Within DFT (r2SCAN), Ni<sub>3</sub>Ga<sub>2</sub>Al<sub>2</sub> in No. 139 is found to have a formation energy per atom of -0.43 eV/atom. Within r2SCAN+rVV10, the (11-1) surface of TlBi<sub>15</sub>O<sub>8</sub>F<sub>32</sub> in No. 1 is found to have a surface energy σ of 0.56 J/m^2. K<sub>2</sub>PdSi<sub>5</sub>S<sub>12</sub> in No. 85 was studied in DFT (r2SCAN), where its crystallographic density D<sub>x</sub> equals 2.19 g/cm3, its energy above the convex hull of competing phases equals 11 meV atom⁻¹ and its atomization energy per atom equals 4.13 eV/atom. The (210) surface of ZrSb<sub>2</sub> (zirconium diantimonide) in No. 62 (slab: large) was studied in DFT (r2SCAN), where its adsorption energy E<sub>ads</sub> of H at the r2SCAN level equals -0.06 eV, its adsorption energy E<sub>ads</sub> of N at the r2SCAN level equals 0.36 eV and its r2SCAN-calculated ΔΔE_ads(H − N) equals -0.42 eV. Within hybrid DFT (HSE06), Mn6Si5 in Ibam is found to have a computed energy gap of 0.00 eV. The (01-12) surface of Y<sub>2</sub>OsIr<sub>3</sub> in No. 166 was studied in DFT (r2SCAN), where its surface energy σ equals 2.14 J/m^2. Within PBEsol ΔSCF, scaled to measurement, Li<sub>4</sub>Sr<sub>2</sub>CaGe<sub>2</sub>N<sub>6</sub> in No. 8 is found to have an estimated E<sub>abs</sub> (Ce³⁺, lowest 4f→5d) of 1.96 eV. Ni<sub>2</sub>Hf<sub>3</sub>S<sub>6</sub> in No. 157 was studied in DFT (r2SCAN), where its formation energy per atom equals -1.46 eV/atom.